{"compound": "monoclinic NaBaBO3", "space_group": "C2/m", "method": "HSE", "computed smallest valence-to-conduction band separation at the same k-point [eV]": 5.53}
{"compound": "tetragonal ordered Cs0.25K0.75Li3SiO4", "space_group": "I4/m", "method": "r²SCAN", "calculated density [g/cm3]": 2.91, "cohesive energy Ec [eV atom⁻¹]": 4.88}
{"compound": "rock-salt indium monoselenide", "experiment": "InSe (phase not stated): density 5.55 g/cm³", "method": "r²SCAN", "calculated density [g/cm3]": 6.39, "energy above the convex hull of competing phases [meV atom⁻¹]": 134, "cohesive energy Ec [eV atom⁻¹]": 3.01, "density of states at the Fermi level [per eV per atom]": 0.51}
{"compound": "monoclinic Ni3PdGe4", "space_group": "P2_1/m", "system": "(012) facet", "method": "r²SCAN", "r2SCAN-calculated energy of nondissociative adsorption of H2O [eV]": -0.28}
{"compound": "C40 NbSi2", "space_group": "P6222", "system": "interstitial H", "method": "r²SCAN", "single-atom hydrogen binding energy in the host [eV]": -0.79, "partial atomic volume of a single added H atom [Å3]": 2.4, "net cell magnetic moment change ΔM for one added H atom [Bohr magnetons]": 0.00}
{"compound": "Nb6RhAu", "space_group": "Pm-3", "system": "(110) surface", "method": "r²SCAN", "E_surf [J/m^2]": 2.71}
{"compound": "NiAs-type TiAs", "space_group": "P63/mmc", "system": "(10-10) surface", "method": "r2SCAN+rVV10", "E_surf [J/m^2]": 1.51}
{"compound": "orthorhombic Sc3GeS2", "space_group": "Immm", "system": "(105) facet", "method": "r2SCAN+rVV10", "electron work function [eV]": 3.23}
{"compound": "monoclinic YCu8Ga7O16", "space_group": "C2/m", "system": "spin polarisation off", "method": "r2SCANh", "computed E_gap [eV]": 2.20}
{"compound": "tetragonal NdAu2Ge2", "space_group": "I4/mmm", "system": "(103) facet", "method": "RPBE", "ΔE_O (RPBE) [eV]": -0.26}
{"compound": "orthorhombic Ca3Sn2O7", "space_group": "Cmc2_1", "method": "r²SCAN", "high-frequency dielectric constant ε∞ (r2SCAN)": 3.74}
{"compound": "rhombohedral HoInS2", "space_group": "R-3m", "method": "HSE", "remark": "4f levels left out", "computed E_gap [eV]": 1.45}
{"compound": "triclinic Ti4SnO10", "space_group": "P-1", "system": "(-111) facet", "method": "r²SCAN", "E_surf [J/m^2]": 0.72}
{"compound": "BaAl2Ti2O8", "space_group": "C2/c", "method": "r²SCAN", "calculated density [g/cm3]": 3.29, "energy above the convex hull of competing phases [meV atom⁻¹]": 63, "cohesive energy Ec [eV atom⁻¹]": 6.47}
{"compound": "orthorhombic LaAuTe2", "space_group": "Pbcm", "method": "r2SCAN+rVV10", "bulk elastic modulus [GPa]": 49}
{"compound": "tetragonal La3Cr2N6", "space_group": "I4/mmm", "method": "r²SCAN", "ΔHf [eV atom⁻¹]": -1.19}
{"compound": "orthorhombic La2Pd4Zn5", "space_group": "Fmmm", "system": "(010) facet", "method": "RPBE", "electron work function [eV]": 2.84}
{"compound": "oP10-chromium tetraboride", "method": "r²SCAN", "computed E_gap [eV]": 0.00}
{"compound": "low-temperature monoclinic barium bismuthate", "space_group": "P2_1/c", "experiment": "volume 16.36 Å³/atom (diffraction)", "method": "HSE", "mean atomic volume [A^3/atom]": 16.4}
{"compound": "cubic NaCaIrH6", "space_group": "F-43m", "method": "HSE", "computed E_gap [eV]": 4.82}
{"compound": "cubic Zr4BN3", "space_group": "Pm-3m", "system": "(100) facet", "method": "r²SCAN", "r2SCAN Ead(CO) [eV]": -1.485}
{"compound": "FeNiPt6", "space_group": "P4/mmm", "method": "r²SCAN", "ΔHf [eV atom⁻¹]": -0.20}
{"compound": "rhombohedral ErBiTe3", "space_group": "R3m", "method": "r2SCAN+rVV10", "energy barrier for interlayer sliding [meV/Å²]": 3.10, "energy barrier for interlayer sliding at the more resistant gap if two exist [meV/Å²]": 3.10}
{"compound": "Bi25GaO39", "space_group": "P1", "method": "the study of doping limits (r2SCAN, against HSE06's band edges)", "n-type pinning energy below the CBM [eV]": 0.91}